Simulation summary

CAM-B3LYP predicts that a neutral O vacancy defect (site 2 of 3) in johachidolite AlB3CaO7 (48-atom cell) has a calculated largest energy gap near the Fermi level of 7.787 eV and a calculated occupied-unoccupied gap of 7.787 eV.
HSE06 gives alpha-divanadium pentoxide a calculated largest energy gap near the Fermi level of 3.400 eV and a calculated occupied-unoccupied gap of 3.400 eV. In the lab, V2O5 (Pmmn) shows a band gap of 2.06 eV (powder, diffuse reflectance).